Computed values

When YAg2Si2 [No. 139] is calculated with r2SCAN meta-GGA, the ħω_p,a is 4.5 eV and the c-axis plasma frequency is 4.2 eV. When BaIrGe3 [I4mm] is calculated with PBEsol with spin–orbit coupling, the free-carrier plasma frequency is 3.8 eV, the Fermi-surface rms of the electron group velocity is 0.57 ×10⁶ m/s, the logarithmic average phonon frequency ω_log is 14 meV, the coupling-weighted RMS phonon energy is 16 meV, the electron-phonon coupling constant λ times mean square phonon energy is 94 meV² and the λ-weighted median phonon energy is 14 meV. We ran r2SCAN meta-GGA on CaSi3 [I4/mmm] and found that its free-carrier plasma frequency is 4.6 eV, its Fermi-surface rms of the electron group velocity is 0.73 ×10⁶ m/s, its logarithmic average phonon frequency ω_log is 23 meV, its coupling-weighted RMS phonon energy is 26 meV, its electron-phonon coupling constant λ times mean square phonon energy is 360 meV² and its λ-weighted median phonon energy is 22 meV. We ran r2SCAN meta-GGA on ZrTi3Sb2P2 [P3m1] and found that its free-carrier plasma frequency is 2.2 eV, its Fermi-surface rms of the electron group velocity is 0.32 ×10⁶ m/s, its D(EF) including both spins is 0.33 per eV per atom, its electron–phonon coupling constant λ is 0.15, its λtr is 0.17 and its phonon energy at 50% of the integrated transport EPC strength λtr is 26 meV. When half-Heusler MgCuSb is calculated with PBEsol with spin–orbit coupling, the free-carrier plasma frequency is 2.7 eV, the Fermi-surface rms of the electron group velocity is 0.63 ×10⁶ m/s, the logarithmic average phonon frequency ω_log is 13 meV, the coupling-weighted RMS phonon energy is 17 meV, the electron-phonon coupling constant λ times mean square phonon energy is 38 meV² and the λ-weighted median phonon energy is 15 meV. When TbNiAl2 [No. 63] is calculated with r2SCAN meta-GGA, the ħω_p,a is 4.7 eV, the b-axis plasma energy is 3.8 eV and the c-axis plasma frequency is 3.1 eV. When α-Ti [P63/mmc] is calculated with r2SCAN meta-GGA, the free-carrier plasma frequency is 3.9 eV, the Fermi-surface rms of the electron group velocity is 0.36 ×10⁶ m/s, the D(EF) including both spins is 0.78 per eV per atom, the electron–phonon coupling constant λ is 0.56, the λtr is 0.64 and the phonon energy at 50% of the integrated transport EPC strength λtr is 15 meV. Measurements on it find a plasma energy of 2.52 eV (Drude fit by eye to infrared optical constants) and an electron–phonon coupling constant of 0.38 (empirical, from tunnelling, Tc and specific heat). When LuPtIn [No. 189] is calculated with PBEsol with spin–orbit coupling, the free-carrier plasma frequency is 3.6 eV, the Fermi-surface rms of the electron group velocity is 0.38 ×10⁶ m/s, the D(EF) including both spins is 0.68 per eV per atom, the electron–phonon coupling constant λ is 0.47, the λtr is 0.50 and the phonon energy at 50% of the integrated transport EPC strength λtr is 11 meV. When ordered Mg0.75Zn0.25Zr3 [No. 123] is calculated with r2SCAN meta-GGA, the ħω_p,a is 2.3 eV and the c-axis plasma frequency is 2.4 eV. We ran r2SCAN meta-GGA on ordered Zr0.125Ti0.875N [No. 225] and found that its free-carrier plasma frequency is 7.2 eV, its Fermi-surface rms of the electron group velocity is 0.69 ×10⁶ m/s, its D(EF) including both spins is 0.41 per eV per atom, its electron–phonon coupling constant λ is 0.81, its λtr is 1.06 and its phonon energy at 50% of the integrated transport EPC strength λtr is 27 meV. When ZrPtGa [No. 190] is calculated with r2SCAN meta-GGA, the free-carrier plasma frequency is 1.9 eV, the Fermi-surface rms of the electron group velocity is 0.25 ×10⁶ m/s, the D(EF) including both spins is 0.38 per eV per atom, the electron–phonon coupling constant λ is 0.51, the λtr is 0.56 and the phonon energy at 50% of the integrated transport EPC strength λtr is 12 meV. When Ni3Sn4 [R-3m] is calculated with PBEsol with spin–orbit coupling, the free-carrier plasma frequency is 6.1 eV, the Fermi-surface rms of the electron group velocity is 0.83 ×10⁶ m/s, the D(EF) including both spins is 0.36 per eV per atom, the electron–phonon coupling constant λ is 0.23, the λtr is 0.23 and the phonon energy at 50% of the integrated transport EPC strength λtr is 14 meV. We ran r2SCAN meta-GGA on Nb8In [I4/mmm] and found that its ħω_p,a is 3.5 eV and its c-axis plasma frequency is 6.0 eV. We ran r2SCAN meta-GGA on Ca2Cu5Al5 [Pmmm] and found that its free-carrier plasma frequency is 5.2 eV, its Fermi-surface rms of the electron group velocity is 0.67 ×10⁶ m/s, its D(EF) including both spins is 0.38 per eV per atom, its electron–phonon coupling constant λ is 0.33, its λtr is 0.33 and its phonon energy at 50% of the integrated transport EPC strength λtr is 21 meV. We ran PBEsol with spin–orbit coupling on NbO-type WN and found that its free-carrier plasma frequency is 5.5 eV, its Fermi-surface rms of the electron group velocity is 0.64 ×10⁶ m/s, its D(EF) including both spins is 0.32 per eV per atom, its electron–phonon coupling constant λ is 0.53, its λtr is 0.55 and its phonon energy at 50% of the integrated transport EPC strength λtr is 18 meV. We ran DFT (PBEsol) on Ni4B3 [No. 15] and found that its free-carrier plasma frequency is 2.9 eV, its Fermi-surface rms of the electron group velocity is 0.25 ×10⁶ m/s, its D(EF) including both spins is 0.44 per eV per atom, its electron–phonon coupling constant λ is 0.31, its λtr is 0.30 and its phonon energy at 50% of the integrated transport EPC strength λtr is 25 meV. When LaPdAg [Pnma] is calculated with r2SCAN meta-GGA, the free-carrier plasma frequency is 3.4 eV, the Fermi-surface rms of the electron group velocity is 0.46 ×10⁶ m/s, the logarithmic average phonon frequency ω_log is 9.7 meV, the coupling-weighted RMS phonon energy is 11 meV, the electron-phonon coupling constant λ times mean square phonon energy is 35 meV² and the λ-weighted median phonon energy is 10 meV. We ran PBEsol with spin–orbit coupling on Ta3W [No. 123] and found that its ħω_p,a is 7.9 eV and its c-axis plasma frequency is 8.3 eV. When Sc8N5 [R-3m] is calculated with r2SCAN meta-GGA, the ħω_p,a is 3.7 eV and the c-axis plasma frequency is 1.2 eV. We ran r2SCAN meta-GGA on Nd3Ga [No. 221] and found that its free-carrier plasma frequency is 4.1 eV, its Fermi-surface rms of the electron group velocity is 0.37 ×10⁶ m/s, its D(EF) including both spins is 1.36 per eV per atom, its electron–phonon coupling constant λ is 1.97, its λtr is 1.91 and its phonon energy at 50% of the integrated transport EPC strength λtr is 6.7 meV. We ran r2SCAN meta-GGA on Ho2NiAs2 [P63/mmc] and found that its ħω_p,a is 2.3 eV and its c-axis plasma frequency is 1.7 eV. We ran PBEsol with spin–orbit coupling on Ba2Bi3 [No. 71] and found that its free-carrier plasma frequency is 3.3 eV, its Fermi-surface rms of the electron group velocity is 0.59 ×10⁶ m/s, its logarithmic average phonon frequency ω_log is 5.7 meV, its coupling-weighted RMS phonon energy is 7.0 meV, its electron-phonon coupling constant λ times mean square phonon energy is 33 meV² and its λ-weighted median phonon energy is 6.7 meV. When Ca2Ni12As7 [P-6] is calculated with DFT (PBEsol), the ħω_p,a is 1.8 eV and the c-axis plasma frequency is 3.5 eV. We ran r2SCAN meta-GGA on Hf3Cu4Si2 [No. 189] and found that its free-carrier plasma frequency is 2.5 eV, its Fermi-surface rms of the electron group velocity is 0.31 ×10⁶ m/s, its D(EF) including both spins is 0.37 per eV per atom, its electron–phonon coupling constant λ is 0.27, its λtr is 0.29 and its phonon energy at 50% of the integrated transport EPC strength λtr is 16 meV.